Computed values

formula; space group; case; method; remark; result; measured
In2Al4P3Sb3; P3m1, No. 156; -; SG4; -; formation energy from the elements -0.1 eV atom⁻¹; -
In2Ga3P4Sb; R3m; -4.5% uniaxial strain along [11-20]; PET-MAD-S 1.6 (machine-learned potential); -; atomic volume 24 A^3/atom; -
post-perovskite MgGeO3; Cmcm, No. 63; -; HSE06; -; formation energy from the elements -2.1 eV atom⁻¹; MgGeO3 (phase not stated): formation enthalpy = -2.5046 eV/atom (298 K)
Cs2CaMn2Te4; C2/m; on the lattice of Cs2CaCd2Te4; PBEsol; -; magnetization M 1.1 μB/atom; -
C10H10Cl4N2Pt; C2/m, No. 12; at 6 GPa; r²SCAN+rVV10; -; atomic volume 10 A^3/atom; C10H10Cl4N2Pt (C2/m) at ambient pressure: volume = 11.74 Å³/atom (173 K, diffraction)
PbMg2Se2Te; Immm, No. 71; -; r2SCAN; -; direction-averaged hole mass mh (harmonic mean) 0.153 m₀; -
Rb2CdSnTe4; I-42m; -; HSE06; -; "computed Eg (direct) 1.972 eV; direction-averaged hole mass mh (harmonic mean) 0.737 m₀"; -
Mo3Pt2Cu3; R32, No. 155; -; PBEsol+DMFT; -; "highest long-lived on-site d-electron moment in the paramagnetic (PM) phase 0.131 μ_B; largest equal-time local magnetic moment of any d shell 1.788 μ_B; quasiparticle mass renormalisation 1.103"; -
MnZn4Cd2; I4/mmm, No. 139; -; MACE-MPA-0 (machine-learned potential); not the ground state; atomic volume 18 A^3/atom; -
Sc2Zr3Co2; C2/m; -; r2SCAN; -; "shortest Zr–neighbor distance in the first coordination shell 2.526 angstrom; maximum first-shell bond length around zirconium 2.782 angstrom"; -
LaScOS2; P4/nmm, No. 129; -; PBEsol; -; "reflectance R at λ = 589 nm 30.28 %; refractive index at a wavelength of 589 nm 3.433; optical extinction coefficient at a wavelength of 589 nm 0.213; refractive index at a wavelength of 193 nm 2.080; optical extinction coefficient at a wavelength of 193 nm 1.562"; -
Ag2AsOF5; Imm2; -1% biaxial strain in the (001) plane; r2SCAN; -; "optical absorption threshold at 10 per micron 5.752 eV; reflectance R at λ = 589 nm 5.568 %; refractive index at a wavelength of 589 nm 1.617; optical extinction coefficient at a wavelength of 589 nm 0.028; refractive index at a wavelength of 193 nm 1.756; optical extinction coefficient at a wavelength of 193 nm 0.252"; -
RbCaVI2Cl4; C2; spins alternating (010) planes; HSE06; -; computed Eg 2.6 eV; -
Cu2CdIn2Se5; Cm, No. 8; -0.8% biaxial strain in the (001) plane; r2SCAN; -; atomic volume 25 A^3/atom; -
In4SnSb2Se; I-42m; -; MACE-MPA-0 (machine-learned potential); -; bulk modulus B 40 GPa; -
Li3Ba2SrAsSb2; Amm2; -; LDA; -; direction-averaged hole mass mh (harmonic mean) 0.220 m₀; -
GaAlBP3; Imm2, No. 44; on the lattice of InAlBP3; r2SCAN; -; direction-averaged hole mass mh (harmonic mean) 0.276 m₀; -
Ca2SmIr; Cmcm, No. 63; -; SevenNet-0 (machine-learned potential); -; atomic volume 30 A^3/atom; -
TaCo4Ti5; P4/mmm, No. 123; -; MS-PBEl; doubtful: it includes the strain energy of another functional's geometry; formation energy from the elements -0.3 eV atom⁻¹; -
C4N5Te3; P-1, No. 2; -; rVV10; -; formation energy from the elements 0.5 eV atom⁻¹; -
Pb2NiF6; P-3m1, No. 164; on the lattice of Ba2NiF6; PBEsol+U; doubtful; direction-averaged hole mass mh (harmonic mean) 5.234 m₀; -
Bi3NbO7; C2221, No. 20; -; PBEsol; -; atomic volume 15 A^3/atom; -
CuMn2GeO6; R3, No. 146; -; PET-OMat-S (machine-learned potential); -; bulk modulus B 150 GPa; -
NiFe; P4/nmm; -; PBEsol; -; magnetization M 1.5 μB/atom; Fe0.5Ni0.5 (alloy, Fm-3m): saturation moment per atom = 1.65 μB (magnetisation)
Mn3Fe2Co2; Cm, No. 8; -; PET-OMat-S (machine-learned potential); -; formation energy from the elements 0.1 eV atom⁻¹; -
GaAl4BAs6; P3m1, No. 156; -; AM05; -; computed Eg (direct) 0.345 eV; -
TiPtTe4; P2/m, No. 10; -; LDA (VWN); -; electronic DOS in a window of about ±0.2 eV centered on the Fermi energy 0.660 states/eV per atom; -
Pt7Mn4; P-1, No. 2; -; PBEsol; not the ground state; formation energy from the elements -0.2 eV atom⁻¹; -
RbCN5O2; Cc, No. 9; -; HSE03; -; computed Eg 4.1 eV; -
ordered CuCo2Sn0.75Si0.25; R-3m, No. 166; -; PBEsol; -; "spin polarisation in the vicinity of the Fermi level -3.61 %; maximum spin magnetic moment on a single atom 0.220 μ_B"; -
SnCd4Te5; R3m, No. 160; -; SevenNet-l3i5+D3(BJ) (machine-learned potential); -; formation energy from the elements -0.3 eV atom⁻¹; -
Pt5S; C2/m, No. 12; -; HSE06; -; lowest zone-center optical phonon frequency (negative if imaginary) -174.5 1/cm; -